Calculated properties

We ran PBE on chalcopyrite GaAgSe₂ and found that its theoretical band-gap energy is 0.4 eV. In the lab, it shows a band gap of 1.83 eV.
We ran HSE06 on a nanosheet of WSSe (parallel-stacked bilayer with S in the hollow position) and found that its theoretical band-gap energy is 1.5 eV.
We ran PBE on ReO3-type MoO₃ (space group No. 221) and found that its theoretical band-gap energy is 0.0 eV. Experimentally, MoO3 (Pnma) has a band gap of 2.8 eV (powder, diffuse reflectance).
We ran PBE on trigonal ordered HgSe₀.₅Te₀.₅ (space group No. 156) and found that its theoretical band-gap energy is 0.0 eV.